DFT results

Within DFT-LDA, OF₂ (space group Pnma, orthorhombic) (at 2 GPa) is found to have an electron effective mass of 1.85 electron masses. Within r2SCAN+D4, C₅H₅FBrN (space group P2₁/m, monoclinic) (remark: doubtful) is found to have a hole mass (harmonic mean over directions) of 2.558 m_e. Pb₅SnS₃Te₃ (space group P3m1, trigonal) was studied in GGA-PBEsol, where its volume equals 29.0 Å³ per atom. Hf₄CN₂ (space group P1̄, triclinic) was studied in optB88-vdW, where its density of states within about 0.4 eV of the Fermi level equals 0.292 states/eV per atom. Cu2GeS2Te (space group Imm2) was studied in WC (remark: doubtful: the gap is so narrow that the bands may be crossed or inverted), where its calculated band gap equals 0.09 eV. MnN (space group I4/mmm, tetragonal) (+2% biaxial strain in the (001) plane) was studied in PBEsol+SOC, where its magnetic moment equals 0.00 μB per atom. CePtSi (space group I4₁md, tetragonal) was studied in OFR2, where its volume equals 20.4 Å³ per atom. Ca₂PdAu₃In₂ (space group P3m1, trigonal) (+1% biaxial strain in the (0001) plane) was studied in r²SCAN, where its density of states within about 0.2 eV of the Fermi level equals 0.453 states/eV per atom, its energy relative to the unstrained cell equals 2.054 meV/atom and its mean in-plane stress, positive in tension equals 1.442 GPa. Within CAM-B3LYP, Mg₂Cd₂S₃Se (space group Pmm2, orthorhombic) is found to have a calculated smallest direct gap of 5.622 eV and a median energy of the optical transitions of 10.17 eV. Within GGA-PBEsol, ZnSiAs2 (space group I-42d) (on the lattice of SnSiAs2) is found to have a reflectance at 589 nm of 50.68 %, a refractive index at 589 nm of 3.697, an extinction coefficient at 589 nm of 2.815, a refractive index at 193 nm of 1.015 and an extinction coefficient at 193 nm of 2.220. In experiments on unstrained ZnSiAs2 (I-42d), the refractive index is 3.1 (experimental value quoted from a compilation). Within B1WC, SiAs (space group R3m) is found to have a calculated smallest direct gap of 2.339 eV. In the lab, SiAs (C2/m) shows a band gap of 1.45 eV (powder, diffuse reflectance). Within r2SCAN+D3(BJ)-ATM, Mg₄Sn₃S₇ (space group Imm2, orthorhombic) (at 1 GPa) is found to have a volume of 20.3 Å³ per atom.